First-principles data

Cu2GaMnSe4 in I-4 (+0.5% uniaxial strain along [001]) was studied in MACE-MPA-0 (machine-learned potential), where its volume equals 23 Å³/atom. Cu2Se in F-43m was studied in PET-MAD-S 1.6 (machine-learned potential), where its volume equals 16 Å³/atom. Experiment gives it a volume of 16.60 Å³/atom (diffraction). Within DFT-PBE, K4HgCS in R3m (+2% biaxial strain in the (0001) plane) is found to have a volume of 31 Å³/atom. Within GFN1-xTB (tight binding), CaF2-type CoSi2 (-1.6% biaxial strain in the (001) plane) is found to have a volume of 14 Å³/atom. Measurements on unstrained CoSi2 (Fm-3m) find a volume of 12.87 Å³/atom (diffraction). BiFe2O6Ti in R3 (-2% biaxial strain in the (0001) plane) was studied in MACE-MPA-0 (machine-learned potential), where its volume equals 12 Å³/atom. MoNTi in I-4m2 (+1.6% biaxial strain in the (001) plane) was studied in DFT-PBE, where its volume equals 12 Å³/atom. Within PBE+D3(BJ), AlB3P4 in Imm2 is found to have a volume of 17 Å³/atom. Within DFT-r2SCAN, Co4Si4TiV2Zr in Pm is found to have a volume of 13 Å³/atom. Ge2N4Zr in R3m (+1.5% uniaxial strain along [0001]) was studied in PET-OMAD-S+D3(BJ) (machine-learned potential), where its volume equals 11 Å³/atom. Within MEAM (force field), B2 PtAl in Pm-3m (-1.5% biaxial strain in the (001) plane) is found to have a volume of 14 Å³/atom. Hg4SeTe2S in Aem2 was studied in Stillinger-Weber (force field), where its volume equals 30 Å³/atom. Within DFT-PBE, fcc Cu is found to have a volume of 12 Å³/atom. In experiments on it, the volume is 11.58 Å³/atom (diffraction). Within PET-OMat-S (machine-learned potential), Cd2S3Zn in Imm2 is found to have a volume of 24 Å³/atom. Ag in Fm-3m (at 2.5 GPa) was studied in vdW-DF, where its volume equals 19 Å³/atom. Measurements on Ag (Fm-3m) at ambient pressure find a volume of 17.06 Å³/atom (diffraction). Within SevenNet-0 (machine-learned potential), Na2PdC2 in P-3m1 (at 2.5 GPa) is found to have a volume of 17 Å³/atom. wurtzite SiGe in P63mc was studied in PBE+SOC, where its volume equals 22 Å³/atom. CuNaSe in P4/nmm (-2.4% uniaxial strain along [110]) was studied in RPBE, where its volume equals 21 Å³/atom. Measurements on unstrained CuNaSe (P4/nmm) find a volume of 19.11 Å³/atom (diffraction). AlBSb2 in P-6m2 was studied in r2SCAN+rVV10, where its volume equals 30 Å³/atom. Within GFN1-xTB (tight binding), Si5GeN8 in Pm (+2.4% uniaxial strain along [010]) is found to have a volume of 12 Å³/atom. 2H-Se2W in P63/mmc (at 2 GPa) was studied in PBE+D3(BJ), where its volume equals 19 Å³/atom. Experiment gives Se2W (P63/mmc) at ambient pressure a volume of 20.15 Å³/atom (diffraction). BO4P in I-4 (at 15 GPa) was studied in DFT-PBE, where its volume equals 9 Å³/atom. Experimentally, BO4P (P3121) at ambient pressure has a volume of 9.48 Å³/atom (diffraction). Within PBE+D3(BJ), Hf4PtS2Se8 in P3m1 is found to have a volume of 23 Å³/atom. Within MACE-MPA-0 (machine-learned potential), hexagonal Si2Ta (-1.5% biaxial strain in the (11-20) plane) is found to have a volume of 14 Å³/atom. Experiment gives unstrained Si2Ta (P6422) a volume of 14.47 Å³/atom (diffraction). Within DFT-r2SCAN, AlB2Sb3 in C2221 is found to have a volume of 22 Å³/atom. Within DFT-PBE, Au3PdSn in P3m1 (-1.5% biaxial strain in the (0001) plane) is found to have a volume of 20 Å³/atom. Within DFT-PBEsol, AuMn in Pm-3m (remark: not the ground state) is found to have a volume of 16 Å³/atom. Ge2PbSe4Sn in Pm (+0.75% biaxial strain in the (001) plane) was studied in rVV10, where its volume equals 28 Å³/atom. Within PBE+D3(BJ), GaInSSe in P3m1 (at 3 GPa) is found to have a volume of 23 Å³/atom. β-pyrochlore CsO6Os2 was studied in DFT-PBEsol, where its volume equals 14 Å³/atom. Ge4S2SeTe in Cm (+1.5% uniaxial strain along [001]) was studied in DFT-PBEsol, where its volume equals 22 Å³/atom. GeSSeSn in R3m (-2% biaxial strain in the (0001) plane) was studied in DFT-PBEsol, where its volume equals 22 Å³/atom. Within DFT-r2SCAN, Se5TaV in I4mm is found to have a volume of 37 Å³/atom.